Computed values

formula & space group & case & method & remark & result & experiment \\
\hline
InTiPd2 & Fm-3m & - & PBE+D3 & - & Ti spin moment 0.00 μ_B & - \\
Li2MoO6Te & P2_1/c & - & rev-vdW-DF2 & - & mean atomic volume 12.2 A^3/atom & volume = 12.17 Å³/atom (293 K, diffraction) \\
GdSi & Pnma & - & optB88-vdW & - & unit-cell parameter a 8.036 Å; lattice parameter b 3.867 Å; cell length c 5.763 Å & a = 7.973, b = 3.858, c = 5.753 Å (diffraction, on the paper's own axes) \\
NaCaB5O6(OH)6·5H2O & P-1 & - & optB88-vdW & - & formation energy from the elements -1.73 eV atom⁻¹ & - \\
Ba3ZnSb2O9 & P63/mmc & - & PBE0 & - & mean atomic volume 14.4 A^3/atom & volume = 14.29 Å³/atom (diffraction) \\
Nb2Cs3AsSe11 & Cc & geometry optimized at the r²SCAN+rVV10 level & r²SCAN0 & - & theoretical E_gap 2.75 eV & - \\
Fe4PrP12 & Im-3 & - & BLYP & - & orientation-averaged shear modulus G 103 GPa; tensile modulus (isotropic) 244 GPa; Poisson coefficient ν in the isotropic approximation 0.178; elastic modulus C11 266 GPa; elastic modulus C12 56.3 GPa; elastic modulus C13 56.3 GPa & - \\
FeGe(OH)6 & P1 & - & HSE06+D3 & D3 may have made this false & formation energy from the elements -1.34 eV atom⁻¹ & - \\
LaB6 & Pm-3m & - & SCAN & - & elastic modulus C33 497 GPa; elastic modulus C44 94.3 GPa; elastic modulus C66 94.3 GPa & C44 = 90.1 GPa (single crystal, 300 K, sound velocity) \\
C40 CrSi2 & P6222 & - & MS2 & - & mean atomic volume 11.6 A^3/atom & volume = 12.02 Å³/atom (diffraction) \\
bismuth tellurochloride & P6_3mc & - & r²SCAN, corrected for spin-orbit coupling & - & formation energy from the elements -0.62 eV atom⁻¹ & formation enthalpy = -165 kJ/mol (give or take 0.023, at 298 K, from vapour pressures) \\
cubic cesium tin chloride & Pm-3m & - & LAK & - & formation energy from the elements -1.71 eV atom⁻¹ & - \\
dolerophanite (copper oxysulfate) & - & - & rVV10 & in its own antiferromagnetic order & net magnetic moment μ 0.00 Bohr magnetons per atom & CuS0.5O2.5 (alloy, C2/m): saturation moment per atom = 0.0575 μB (along b, 1.5 K, neutron diffraction) \\
B1 silver chloride & - & - & LDA & - & elastic modulus C33 97.8 GPa; elastic modulus C44 4.5 GPa; elastic modulus C66 4.5 GPa & C44 = 6.25 GPa (single crystal, 293 K, ultrasonic) \\
L12 TaRh3 & Pm-3m & - & r2SCAN & - & formation energy from the elements -0.65 eV atom⁻¹ & - \\
zircon-type scandium phosphate & - & - & RPBE & the highest of several in any direction & longitudinal-optical (LO) phonon frequency at the Brillouin zone center 1130 cm⁻¹ & - \\